Simulation summary

| Compound | Symmetry | Case | measured | Functional | Remark | Atomic volume [Å3/atom] |
|---|---|---|---|---|---|---|
| zinc-blende AlAs | F4̄3m, cubic | +1.5% uniaxial strain along [110] | unstrained AlAs (F-43m): volume = 22.67 Å³/atom (diffraction) | LDA | - | 22.5 |
| matlockite-type CaFCl | - | at 6 GPa | CaFCl (P4/nmm) at ambient pressure: volume = 17.23 Å³/atom (diffraction) | PBEsol | - | 15.3 |
| In4Sb3As | P-43m | - | - | PBE+D3(BJ) | - | 33.7 |
| zinc-blende CdTe | - | at 3 GPa | CdTe (F-43m) at ambient pressure: volume = 34.01 Å³/atom (diffraction) | PET-OMat-S (machine-learned potential) | - | 33.8 |
| SnGe | F-43m | +0.8% biaxial strain in the (001) plane | - | r²SCAN+D3(BJ) | - | 28.5 |
| cubic BAs | - | at 7.5 GPa | BAs (F-43m) at ambient pressure: volume = 13.63 Å³/atom (diffraction) | PBE | - | 13.2 |
| TaRuNiAl | P4mm | - | - | r²SCAN | - | 13.9 |
| C15 CaIr₂ | Fd3̄m, cubic | - | - | MS2 | - | 17.6 |
| orthorhombic TaNbN₂ | Pmm2, orthorhombic | - | - | r²SCAN | - | 10.8 |
| trigonal HfMoCO | P3m1, trigonal | - | - | PW91 | - | 11.5 |
| tetragonal Hf₃TiN₄ | P4/mmm, tetragonal | - | - | PBEsol | - | 11.0 |
| hexagonal VSe | P6₃/mmc, hexagonal | - | volume = 16.59 Å³/atom (diffraction) | PBE | not the ground state | 17.9 |